Formula  Symmetry  Case  measured  Method  Atomic volume [Å³/atom]
TiRuAl  I4mm  -  -  DFT (PBE)  15
w-BN  P63mc  -  BN (F-43m): volume 5.91 Å³/atom (diffraction)  DFT (PBEsol)  6
tetragonal Ti$_{2}$RuAl$_{5}$  P4/mmm  -  -  DFT (PBEsol)  15
cubic CsCdCl3  Pm-3m  -  volume 28.12 Å³/atom (diffraction)  PET-OMat-S (machine-learned potential)  30
δ-TiH2  Fm-3m  -  volume 7.42 Å³/atom (diffraction)  DFT (PBEsol)  7
rhombohedral MgGeN$_{2}$  R3m  +0.75% (0001) biaxial strain  -  DFT (PBEsol)  12
D022 VAl3  I4/mmm  +2% biaxial strain in the (001) plane  -  PW91  15
wurtzite ZnO  -  +2.25% (0001) biaxial strain  unstrained ZnO (P63mc): volume 11.90 Å³/atom (293 K, diffraction)  DFT-LDA  12
trigonal YAlN$_{2}$  P3m1  at a pressure of 6 GPa  -  PET-OMAD-S (machine-learned potential)  14
trigonal Mg$_{3}$Sb$_{2}$  P$\bar{3}$m1  -  volume 26.18 Å³/atom (diffraction)  revTPSS  26
beta-Sn  I41/amd  +4.5% biaxial strain in the (001) plane  unstrained Sn (I41/amd): volume 27.05 Å³/atom (diffraction)  r2SCAN meta-GGA  29
orthorhombic ordered Hf$_{0.5}$Ti$_{1.5}$N  Amm2  -  -  DFT (PBEsol)  13
trigonal PbAl$_{2}$C$_{2}$  P$\bar{3}$m1  -  -  SevenNet-l3i5 (machine-learned potential)  15
rhombohedral HfSiC$_{2}$  R3m  +1% (0001) biaxial strain  -  DFT-LDA  13
tetragonal RbO$_{2}$  I4/mmm  -  volume 21.23 Å³/atom (diffraction)  DFT-LDA  17
rhombohedral NaInSe$_{2}$  R$\bar{3}$m  +2.4% (0001) biaxial strain  unstrained NaInSe2 (R-3m): volume 23.79 Å³/atom (diffraction)  PET-MAD-S 1.6+D3(BJ) (machine-learned potential)  24